At the HSE12 level, tetragonal Cu<sub>2</sub>InCoSe<sub>4</sub> in I-42m, #121 shows a magnetic moment of 0.25 μB/atom.

According to MS-B86bl, hexagonal PtNi<sub>5</sub> in P-6m2, #187 (-1.5% (0001) biaxial strain) has a magnetic moment of 0.65 μB/atom.

At the DFT (LDA) level, HfFeIrAl in F-43m (on the lattice of HfFeIrIn) shows a magnetic moment of 0.00 μB/atom.

At the DFT (LDA) level, ilmenite-type MnSnO<sub>3</sub> (remark: not the ground state) shows a magnetic moment of 1.00 μB/atom.

According to PBEsol+U, orthorhombic Cu<sub>2</sub>MnZrTe<sub>4</sub> in Fmm2, #42 has a magnetic moment of 0.00 μB/atom.

At the WC level, rhombohedral MnSe in R-3m, #166 shows a magnetic moment of 0.00 μB/atom.

According to rev-vdW-DF2, tetragonal CdMnSn in P4/nmm, #129 (remark: not the ground state) has a magnetic moment of 0.00 μB/atom.

According to DFT (LDA), tetragonal VMn<sub>2</sub>Ga in P4/mmm, #123 (remark: doubtful: the result may owe much to the strain of another method's geometry) has a magnetic moment of 0.55 μB/atom. In experiments on VMn2Ga (L2_1, Fm-3m), the saturation moment per atom is 0.415 μB.

According to optB88-vdW, CrNi2Pd in P4/mmm has a magnetic moment of 0.56 μB/atom.

According to mBEEF, orthorhombic FeB in Cmcm, #63 (+2.4% (001) biaxial strain) has a magnetic moment of 0.97 μB/atom. In experiments on unstrained FeB (Pnma), the saturation moment per atom is 0.549 μB (powder, magnetometry).

According to HISS, monoclinic VSeBr in P2<sub>1</sub>/m, #11 (under 2 GPa) has a magnetic moment of 0.67 μB/atom.

According to HSE06+D3(BJ), VSn2S5Se in P3m1 has a magnetic moment of 0.11 μB/atom.

According to OFR2, monoclinic wolframite-type CuWO<sub>4</sub> (+3% (010) biaxial strain) (remark: not the ground state) has a magnetic moment of 0.17 μB/atom.

According to r2SCAN+rVV10, monoclinic MnFeNi<sub>10</sub> in C2/m, #12 has a magnetic moment of 1.14 μB/atom.

At the r2SCAN+rVV10 level, Sr2MnSnO6 in I4/m (on the lattice of Sr2TiSnO6) shows a magnetic moment of 0.30 μB/atom.

According to MGGAC, CrRh4 in I4/m (-0.5% uniaxial strain along [100]) has a magnetic moment of 0.35 μB/atom.